{"formula": "TiSiC", "sg": "I-4m2", "xc": "PET-OMAD-S (machine-learned potential)", "wavenumber of the lowest-lying optical phonon at the Brillouin zone centre (negative if imaginary) [cm-1]": 25.63}
{"formula": "HfVB2", "sg": "P4/mmm", "xc": "SevenNet-0 (machine-learned potential)", "bulk modulus B_0 [GPa]": 207}
{"formula": "ordered Cs0.75Na0.25I", "sg": "Pm-3m", "xc": "DFT-PBEsol", "volume per atom [Å^3/atom]": 51.8}
{"formula": "zinc-blende CdSe", "sg": "F-43m", "xc": "DFT (LDA)", "volume per atom [Å^3/atom]": 27.7, "measured": "CdSe (P63mc): volume 28.05 Å³/atom (diffraction)"}
{"formula": "TiP-type ZrAs", "case": "biaxial ε_∥ = +3.6%, (0001) plane", "xc": "DFT-PBEsol", "out-of-plane strain normal to (0001) [%]": -3.180}
{"formula": "ordered Sn0.125Si0.875", "sg": "P3m1", "xc": "DFT-PBEsol", "c33 [GPa]": 188.4, "c44 [GPa]": 40.69, "Poisson's ratio (Voigt–Reuss–Hill average)": 0.266, "H_V (empirical estimate) [GPa]": 6.924, "polycrystalline longitudinal sound velocity [km s⁻¹]": 6.880, "polycrystalline transverse sound velocity [km s⁻¹]": 3.887}
{"formula": "MoH2", "sg": "Fm-3m", "xc": "DFT-PBEsol", "Poisson's ratio (Voigt–Reuss–Hill average)": 0.313, "polycrystalline longitudinal sound velocity [km s⁻¹]": 6.746, "polycrystalline transverse sound velocity [km s⁻¹]": 3.521, "θ_D from elastic constants [K]": 614.6}
{"formula": "L12 ScAl3", "case": "biaxial ε_∥ = +1.6%, (111) plane", "xc": "DFT-PBE", "electronic density of states near the Fermi level (within about 0.2 eV) [states/eV per atom]": 0.349, "⟨v_F⟩ [10⁵ m/s]": 6.775, "E_strained − E_unstrained [meV atom⁻¹]": 5.045, "mean in-plane stress (negative in compression) [GPa]": 2.862}
{"formula": "LuOF", "sg": "R-3m", "xc": "PET-OMAD-S (machine-learned potential)", "c44 [GPa]": 82.00, "Poisson's ratio (Voigt–Reuss–Hill average)": 0.202, "polycrystalline longitudinal sound velocity [km s⁻¹]": 5.375, "polycrystalline transverse sound velocity [km s⁻¹]": 3.283, "θ_D from elastic constants [K]": 462.7}
{"formula": "SrGaSnH", "sg": "P3m1", "xc": "PET-OMAD-S (machine-learned potential)", "volume per atom [Å^3/atom]": 21.1, "measured": "volume 22.59 Å³/atom (diffraction)"}
{"formula": "Mg3Sb2", "sg": "P-3m1", "case": "at 1 GPa", "xc": "DFT-PBEsol", "wavenumber of the lowest-lying optical phonon at the Brillouin zone centre (negative if imaginary) [cm-1]": 77.52, "average lattice thermal conductivity at 300 K [W/m·K]": 2.059, "κ_L perpendicular to c at 300 K [W/m·K]": 1.969, "c-axis lattice thermal conductivity at 300 K [W/m·K]": 2.238, "direction-averaged lattice contribution to the thermal conductivity at 300 K with every element isotopically pure [W/m·K]": 2.069, "measured": "Mg3Sb2 (P-3m1): thermal conductivity 1.4 W/(m K) (300 K, lattice part, p-type, approximate); Mg3Sb2 (P-3m1) at ambient pressure: thermal conductivity 1.55 W/(m K) (single crystal, in the basal plane, steady state below 300 K), thermal conductivity 1.4 W/(m K) (300 K)"}
{"formula": "ScGaAlN3", "sg": "I4mm", "case": "under +4.5% shear between [110] and [001]", "xc": "HSEsol", "theoretical lowest direct bandgap [eV]": 1.818}
{"formula": "K3BrO", "sg": "Pm-3m", "case": "on the lattice of K3AuO", "xc": "HSE06@PBE", "theoretical lowest direct bandgap [eV]": 2.388}
{"formula": "TiMo2", "sg": "I4/mmm", "xc": "DFT-r2SCAN", "bulk resistivity × MFP, directional mean [10⁻¹⁶ Ω m²]": 7.777, "in-plane ρλ product [10⁻¹⁶ Ω m²]": 6.286, "ρ_0 × λ (∥ c) [10⁻¹⁶ Ω m²]": 14.80, "Poisson's ratio (Voigt–Reuss–Hill average)": 0.307, "polycrystalline longitudinal sound velocity [km s⁻¹]": 6.171, "polycrystalline transverse sound velocity [km s⁻¹]": 3.259}
{"formula": "B3 BeTe", "xc": "DFT (LDA)", "volume per atom [Å^3/atom]": 21.4}
{"formula": "Be", "sg": "P6_3/mmc", "xc": "DFT-PBE", "ρ_0 × λ (∥ c) [10⁻¹⁶ Ω m²]": 24.88}
{"formula": "ZnCdS2", "sg": "P-4m2", "xc": "DFT-PBEsol", "polycrystalline transverse sound velocity [km s⁻¹]": 2.310, "θ_D from elastic constants [K]": 276.2}
{"formula": "InAlP2", "sg": "P-4m2", "case": "+2.4% biaxial strain in the (100) plane", "xc": "GLLB-SC", "remark": "doubtful", "CBM effective mass [m_0]": 0.32}
{"formula": "rock-salt MgSe", "xc": "DFT-r2SCAN", "volume per atom [Å^3/atom]": 20.4}
{"formula": "LiYSe2", "sg": "R-3m", "xc": "DFT (LDA)", "hole conductivity effective mass (directional harmonic mean) [m_0]": 0.582}
{"formula": "chalcopyrite AgGaSe2", "xc": "PET-OMAD-S (machine-learned potential)", "c44 [GPa]": 16.83, "Poisson's ratio (Voigt–Reuss–Hill average)": 0.375, "polycrystalline longitudinal sound velocity [km s⁻¹]": 3.674, "polycrystalline transverse sound velocity [km s⁻¹]": 1.641, "θ_D from elastic constants [K]": 190.2, "measured": "C44 21.2 GPa (inelastic neutron scattering), Debye temperature 156 K (chalcopyrite)"}
{"formula": "PdMg", "sg": "P4/mmm", "xc": "DFT (LDA)", "electronic density of states near the Fermi level (within about 0.2 eV) [states/eV per atom]": 0.283, "⟨v_F⟩ [10⁵ m/s]": 9.342}
{"formula": "Cu", "sg": "Fm-3m", "xc": "DFT-PBE", "volume per atom [Å^3/atom]": 11.9, "measured": "volume 11.81 Å³/atom (diffraction)"}
{"formula": "C15 LuNi2", "xc": "PET-OMAD-S (machine-learned potential)", "Hill shear modulus [GPa]": 57.23, "E_Hill [GPa]": 150.2, "c11 [GPa]": 192.1, "c12 [GPa]": 103.8, "c44 [GPa]": 68.09, "Poisson's ratio (Voigt–Reuss–Hill average)": 0.312}
{"formula": "ZrMoNb2N4", "sg": "P-6m2", "xc": "PET-OMAD-S (machine-learned potential)", "formation enthalpy [eV per atom]": -1.23}
{"formula": "Ti4CN3", "sg": "P4/mmm", "xc": "PW91", "electronic density of states near the Fermi level (within about 0.2 eV) [states/eV per atom]": 0.401}
{"formula": "LiMgAs", "sg": "F-43m", "xc": "r2SCAN+rVV10", "volume per atom [Å^3/atom]": 19.4}
{"formula": "double perovskite Cs2NaBiCl6", "xc": "DFT-r2SCAN", "volume per atom [Å^3/atom]": 32.0, "measured": "volume 31.87 Å³/atom (298 K, diffraction)"}
{"formula": "HfZrMo2N4", "sg": "P4/mmm", "xc": "TPSS", "volume per atom [Å^3/atom]": 11.0}
{"formula": "In", "sg": "I4/mmm", "case": "biaxial ε_∥ = +0.5%, (001) plane", "xc": "DFT-PBEsol", "electrical resistivity at 300 K [μΩ-cm]": 8.0, "measured": "unstrained In (I4/mmm): resistivity 8.37 μΩ cm (293 K, handbook value)"}
{"formula": "CsCl-type LuCd", "sg": "Pm-3m", "xc": "optB88-vdW", "electronic density of states near the Fermi level (within about 0.2 eV) [states/eV per atom]": 0.835, "⟨v_F⟩ [10⁵ m/s]": 4.378}
{"formula": "MgZnTe2", "sg": "P-4m2", "xc": "r2SCAN+SOC", "remark": "doubtful: it includes the strain energy of another functional's geometry", "formation enthalpy [eV per atom]": -0.78}